Simulation summary

PdNiAs (P-62m); GGA-PBEsol; average volume per atom: 14 Å^3/atom
SbAsS3 (Pmn21); DSH; theoretical smallest valence-to-conduction band gap at the same k-point: 1.728 eV
ordered In₀.₅Ga₀.₅Se₀.₅Te₀.₅ (P3m1); r2SCAN+D4+SOC; average volume per atom: 30 Å^3/atom
Cu₃N (Pm3̄m), (001) in-plane biaxial strain of +1.5%; HSE; average volume per atom: 14 Å^3/atom; vs experiment: unstrained Cu3N (Pm-3m): volume 13.87 Å³/atom (diffraction)
Ga₃B₂As₄Sb (Cm); r²SCAN; E_f: -0.1 eV atom⁻¹
Hf₂Zr₂C (P3̄m1); r2SCAN+D3(BJ); theoretical band-gap energy: 0.0 eV
SrPdAu₄ (P6̄m2); r2SCAN+SOC; DOS near E_F (about ±0.2 eV): 0.264 states/eV per atom
InAl3N3P (P3m1); vdW-DF3-opt1; E_f: -0.8 eV atom⁻¹
Y₂Zn₆Ga (P3̄m1); HSE; theoretical band-gap energy: 0.0 eV
LaRh₂PtB (P4/mmm); GGA-PBEsol; room-temperature resistivity: 18 μΩ cm
ordered In₀.₅Ga₀.₅P₀.₂₅Sb₀.₂₅As₀.₅ (Pm); MS0; E_f: -0.2 eV atom⁻¹
In4As2PSb (I-4); SG4; average volume per atom: 29 Å^3/atom